Simulation summary

indium nitride (InN), +2.4% biaxial strain in the (0001) plane by PBEsol -> volume 16 Å³/atom; vs observed: unstrained InN (P63mc): volume = 15.39 Å³/atom (diffraction)
MgCN2 (R-3m), +1.2% biaxial strain in the (0001) plane by BLYP -> volume 12 Å³/atom
InAlNSb (R3m, #160) by SevenNet-l3i5 (machine-learned potential) -> volume 22 Å³/atom
titanium niobium carbide (TiNb3C4) (Pm-3m, #221) by PET-OMAD-S (machine-learned potential) -> volume 11 Å³/atom
ordered LiZnAs0.5P0.5 (P-4m2, #115) by LDA -> volume 15 Å³/atom
CsCl-type LiI by PBEsol -> volume 28 Å³/atom; vs observed: LiI (Fm-3m): volume = 27.00 Å³/atom (diffraction)
ordered In0.5Ga0.5N (R3m, #160) by PET-OMat-S (machine-learned potential) -> volume 14 Å³/atom
ZnTe (F-43m), +1% uniaxial strain along [111] by PBE -> volume 29 Å³/atom; vs observed: unstrained ZnTe (F-43m): volume = 28.22 Å³/atom (diffraction)
hcp Hf (P63/mmc) by vdW-DF-cx -> volume 22 Å³/atom; vs observed: volume = 22.35 Å³/atom (diffraction)
ordered Hf0.5Zr0.5B (P4/mmm, #123) by MACE-MPA-0 (machine-learned potential) -> volume 15 Å³/atom
rock-salt ScAs (Fm-3m), at 10 GPa by PET-OMAD-S (machine-learned potential) -> volume 18 Å³/atom; vs observed: ScAs (Fm-3m) at ambient pressure: volume = 20.39 Å³/atom (diffraction)
tin cadmium selenide (SnCdSe2) (R-3m, #166) by PET-OMAD-S (machine-learned potential) -> volume 24 Å³/atom
Cd2MgS3 (I-4m2) by PBEsol -> volume 24 Å³/atom
B2AsN (P-4m2, #115) by PET-OMAD-S (machine-learned potential) -> volume 9 Å³/atom
HfZrN2 (P4/mmm) by r2SCAN -> volume 12 Å³/atom
ordered Ga0.5Al0.5P (P-4m2, #115) by PBEsol -> volume 20 Å³/atom